DFT results

1. In3Ga2P2Sb3 (C2), neutral P-on-Sb antisite (site 1 of 2), 30-atom cell: HSE calculated widest gap near the Fermi level 0.720 eV, calculated gap between filled and empty levels 0.720 eV
2. trigonal SrCaCu2As2 (P-3m1, No. 164), Te on the As site, 1-in-8 replacement: HSE calculated widest gap near the Fermi level 0.468 eV, calculated gap between filled and empty levels 0.000 eV
3. orthorhombic ScIn3GaN5 (Imm2, No. 44): vdW-DF2 calculated widest gap near the Fermi level 0.407 eV, calculated gap between filled and empty levels 0.407 eV
4. antifluorite Li2S (Fm-3m), neutral S vacancy, 48-atom cell: HSE06@PBE calculated widest gap near the Fermi level 2.381 eV, calculated gap between filled and empty levels 1.822 eV
5. CaZn2P2 (P-3m1), Se substituting for P, 1 in 12: GGA-PBEsol calculated widest gap near the Fermi level 0.723 eV, calculated gap between filled and empty levels 0.000 eV
6. cubic LiScTl2F6 (Fm-3m, No. 225), neutral native Tl interstitial, 40-atom supercell: HSE calculated widest gap near the Fermi level 3.667 eV, calculated gap between filled and empty levels 0.000 eV
7. Ge2Si (P31m): B3PW91 calculated widest gap near the Fermi level 1.345 eV, calculated gap between filled and empty levels 1.345 eV
8. NaLiS (P4/nmm), Pb substituting for Na, 25% Pb: sX-LDA calculated widest gap near the Fermi level 1.443 eV, calculated gap between filled and empty levels 0.000 eV, net spin moment of the cell 1 μB, largest spin moment on one atom 0.317 μB
9. triclinic Bi4CN35 (P1, No. 1): DD-r2SCANH (remark: doubtful) calculated widest gap near the Fermi level 2.424 eV
10. rhombohedral KNbO3 (R3m), S substituting for O, 1 in 21: HSE calculated widest gap near the Fermi level 2.885 eV, calculated gap between filled and empty levels 2.885 eV
11. BaLa2PdO5 (P4/mbm): TPSSh calculated widest gap near the Fermi level 3.683 eV, calculated gap between filled and empty levels 3.683 eV
12. rhombohedral MoBiF6 (R-3, No. 148): r²SCAN calculated widest gap near the Fermi level 2.275 eV, calculated gap between filled and empty levels 2.275 eV
13. cubic tin dioxide (Pa-3, No. 205), Si on the O site, 1-in-16 replacement: r2SCAN+D3(BJ)-ATM calculated widest gap near the Fermi level 1.026 eV, calculated gap between filled and empty levels 0.562 eV [experimental value: undoped SnO2 (P42/mnm): band gap = 3.5 eV (approximate)]
14. SrRu2O6 (P-31m), Al substituting for O, 5.56% Al: HSE calculated widest gap near the Fermi level 0.266 eV, calculated gap between filled and empty levels 0.000 eV [experimental value: undoped SrRu2O6 (P-31m): band gap = 0.4 eV (single crystal, 10 K, Ru L3 RIXS)]
15. Mg2Cd2HgS5 (P1), Au substituting for Mg (site 2 of 2), 1 in 6: optB88-vdW calculated widest gap near the Fermi level 0.864 eV, calculated gap between filled and empty levels 0.000 eV
16. K4PdP2S8 (P-1): RS-DDH calculated widest gap near the Fermi level 3.651 eV, calculated gap between filled and empty levels 3.651 eV
17. hexagonal cesium hydride (P-6m2, No. 187), neutral H monovacancy, 36-atom supercell: HSE calculated widest gap near the Fermi level 2.304 eV, calculated gap between filled and empty levels 0.888 eV, net spin moment of the cell 1 μB, largest spin moment on one atom 0.016 μB [experimental value: CsH (Fm-3m): band gap = 4.4 eV (at zero pressure)]
18. orthorhombic ordered In0.5Al0.5P (Aem2, No. 39), Sn on the In site (site 1 of 2), 1-in-8 replacement: HSE calculated widest gap near the Fermi level 1.627 eV, calculated gap between filled and empty levels 0.000 eV [experimental value: In0.5Al0.5P (alloy, F-43m): smallest direct gap = 2.61 eV (film, 6e+17 carriers per cm³, p-type cladding layer in laser structure, photoreflectance)]
19. triclinic Pb3S2Te (P-1, No. 2): r2SCAN+rVV10 calculated widest gap near the Fermi level 0.837 eV, calculated gap between filled and empty levels 0.837 eV
20. trigonal KNiAu3C6N6 (P312, No. 149), neutral antisite N on the C sublattice, 34-atom supercell: DD-r2SCANH (remark: doubtful) calculated widest gap near the Fermi level 2.021 eV
21. rhombohedral Li17CoO18 (R3m, No. 160), pair in the far arrangement: HSE (remark: doubtful: two programs disagree under PBEsol) calculated widest gap near the Fermi level 1.369 eV, largest spin moment on one atom 3.169 μB, interaction energy of the pair (negative for attraction) -3.001 eV
22. kesterite CZTSe (I-4, No. 82): r2SCANh (remark: doubtful) calculated widest gap near the Fermi level 0.742 eV [experimental value: band gap = 1.0 eV (direct)]
23. orthorhombic strontium hafnate (Cmcm, No. 63), K on the Sr site (8-fold site), 1-in-8 replacement: r²SCAN calculated widest gap near the Fermi level 4.718 eV, calculated gap between filled and empty levels 0.000 eV [experimental value: undoped SrHfO3 (cubic perovskite, Pm-3m): band gap = 6.1 eV]
24. orthorhombic barium metavanadate (C222, No. 21), Ge on the vanadium site (site 1 of 2), 1-in-6 replacement: LDA+U calculated widest gap near the Fermi level 2.653 eV, calculated gap between filled and empty levels 0.168 eV
25. triclinic K3H2GeNO3 (P-1, No. 2), Sb on the Ge site, 1-in-4 replacement: DD-RSH-CAM (remark: doubtful) calculated widest gap near the Fermi level 3.914 eV
26. rhombohedral PbCdSe2 (R3m, No. 160), neutral Cd monovacancy, 28-atom supercell: HSE calculated widest gap near the Fermi level 1.802 eV, calculated gap between filled and empty levels 0.000 eV
27. rutile nickel(II) fluoride: RS-DDH calculated widest gap near the Fermi level 6.441 eV, calculated gap between filled and empty levels 6.441 eV, largest spin moment on one atom 1.789 μB [experimental value: band gap = 9.0 eV, ordered moment = 2 μB (rutile, for Ni)]
28. AgZnGaTe3 (Cm), Pb substituting for Ga, 16.7% Pb: r²SCAN calculated widest gap near the Fermi level 0.392 eV, calculated gap between filled and empty levels 0.000 eV
29. rhombohedral GeBi2Te4 (R-3m, No. 166), Co on the Bi site, 1-in-8 replacement: rev-vdW-DF2 calculated widest gap near the Fermi level 0.256 eV, calculated gap between filled and empty levels 0.256 eV [experimental value: undoped GeBi2Te4 (trigonal, R-3m): band gap = 0.19 eV]
30. tetragonal ordered Hf0.5Zr0.5O2 (I41/a, No. 88), neutral H at an interstitial site, 24-atom supercell: MS2 calculated widest gap near the Fermi level 4.003 eV, calculated gap between filled and empty levels 0.000 eV
31. monoclinic Cd4Zn4Se7Te (Pm, No. 6), neutral Se monovacancy (site 5 of 7), 32-atom supercell: HISS calculated widest gap near the Fermi level 1.846 eV, calculated gap between filled and empty levels 1.846 eV
32. orthorhombic NaCdVO4 (Cmcm, No. 63), P on the O site (2-fold site), 1-in-16 replacement: HSE calculated widest gap near the Fermi level 1.499 eV, calculated gap between filled and empty levels 1.499 eV, net spin moment of the cell 1 μB